Simulation summary

At the r²SCAN level, Ni₃Ir (I4/mmm, #139) shows a total DOS at the Fermi energy calculated with SOC of 1.16 per eV per atom and a binding energy per atom relative to free atoms (SOC included) of 5.02 eV/atom.
At the r2SCAN+rVV10 level, KIn₂NpCl₆ (R3, #146) shows a Js of 0.15 T.
According to r2SCAN+U, Ra3Nb2VO9 (P-3m1) has an average volume per atom of 14.3 Å3/atom.
According to r2SCAN+rVV10, Tl₂Po₃ (C2/c, #15) has an average volume per atom of 35.8 Å3/atom.
At the GW (G0W0@r2SCAN) level, delafossite silver iron oxide (R3̄m, #166) shows a computed band-gap energy of 2.05 eV. In the lab, it shows an optical gap of 1.82 eV (3-layer polytype, powder, diffuse reflectance).
According to r2SCAN+rVV10, RbTlCuBr4 (P-1) has a hole eff. mass (7° from ab-plane normal) of 2.1 m₀, a mh* (6° from b) of 3.8 m₀ and a hole effective mass at 7° from the a* axis of 9.2 m₀.
At the r²SCAN level, La₂PdPt₃Zn₄ (P4̄m2, #115) shows an average Bader volume of La of 21.4 Å^3, an average Bader volume of Pd of 19.6 Å^3, an average Bader volume of Pt of 24.9 Å^3 and an average Bader volume of Zn of 13.7 Å^3.
At the r2SCAN+rVV10 level, C₁₄H₁₀N₂O₉Re₂ (P1̄, #2) shows a shortest N–H bond length of 1.01 Å, a shortest H–C bond length of 1.09 Å, a shortest C–O bond length of 1.14 Å, a shortest N–C bond length of 1.34 Å and a shortest Re–C bond length of 1.91 Å.